* S2Zr in Pbca: r2SCAN (remark: without LO-TO splitting) highest Γ-point phonon frequency 401 1/cm [expt.: S2Zr (P-3m1): highest zone-centre phonon 335 cm⁻¹ (Raman at room temperature)]
* TiPtAu2 in Cmcm: EAM (force field) (remark: without LO-TO splitting) highest Γ-point phonon frequency 208 1/cm
* CuTa3 in P4/mmm: PET-OMat-S (machine-learned potential) (remark: without LO-TO splitting) highest Γ-point phonon frequency 179 1/cm
* SrZrNi2 in P4/mmm: PBEsol (remark: without LO-TO splitting) highest Γ-point phonon frequency 204 1/cm
* C3Si3Sn2 in Cmm2: PBEsol (remark: without LO-TO splitting) highest Γ-point phonon frequency 1212 1/cm
* LaNaO6Sn2 in R3, on the lattice of NaLaTi2O6: HSE06 (remark: without LO-TO splitting) highest Γ-point phonon frequency 898 1/cm
* AuPdTi in I4mm, -1.5% biaxial strain in the (110) plane, other dimensions held: r2SCAN (remark: without LO-TO splitting) highest Γ-point phonon frequency 231 1/cm
* FeGa in Pm-3m: HISS (remark: doubtful: the run may have ended in a false, metastable or unconverged electronic or spin state; without LO-TO splitting) highest Γ-point phonon frequency 213 1/cm